We ran rev-vdW-DF2 on WReSe2Te2 (P3m1) and found that its enthalpy of formation is -0.07 eV per atom. When La4TiCAs4 (P-6m2) is calculated with DFT-PBEsol, the enthalpy of formation is -0.65 eV per atom. Experimentally, HfTiO4 (orthorhombic alpha-PbO2 type, disordered, Pbcn) has a formation enthalpy of -2034 kJ/mol (powder, 298 K, oxide-melt solution calorimetry with tabulated oxide enthalpies). When HfTiO4 (P-4m2) is calculated with BLYP, the enthalpy of formation is -3.26 eV per atom. We ran SevenNet-l3i5 (machine-learned potential) on La2CH (R-3m) and found that its enthalpy of formation is -0.34 eV per atom. When ScCrB4 (Pmmm) is calculated with DFT-PBE, the enthalpy of formation is -0.63 eV per atom. When In2BP2As (Imm2) is calculated with MACE-MPA-0 (machine-learned potential), the enthalpy of formation is -0.04 eV per atom. We ran rVV10 on Fe2CoNi (Fm-3m) (remark: doubtful: it includes the strain energy of another functional's geometry) and found that its enthalpy of formation is 0.05 eV per atom. We ran PBE+D3(BJ) on SnGeAs2 (P3m1) and found that its enthalpy of formation is 0.08 eV per atom. When VWCN (R3m) is calculated with r²SCAN+rVV10 (remark: doubtful: it includes the strain energy of another functional's geometry), the enthalpy of formation is -0.46 eV per atom. When KMn2As2 (I4/mmm) is calculated with DFT-PBE (remark: not the ground state), the enthalpy of formation is -0.34 eV per atom. We ran SevenNet-0+D3(BJ) (machine-learned potential) on YSc2AlN4 (I-4m2) and found that its enthalpy of formation is -1.71 eV per atom. When NiCu3 (Cmmm) is calculated with PET-OMat-S (machine-learned potential), the enthalpy of formation is 0.01 eV per atom. When La3Fe5HfO14 (P321) is calculated with PBE+U, the enthalpy of formation is -2.72 eV per atom. We ran PET-MAD-S 1.6 (machine-learned potential) on In2Ga2P2SbAs (Cm) and found that its enthalpy of formation is -0.33 eV per atom. When TiPt3Si4 (Pm) is calculated with r²SCAN+rVV10, the enthalpy of formation is -0.64 eV per atom. We ran DFT (LDA) on CoFe (P2/c) and found that its enthalpy of formation is 0.07 eV per atom.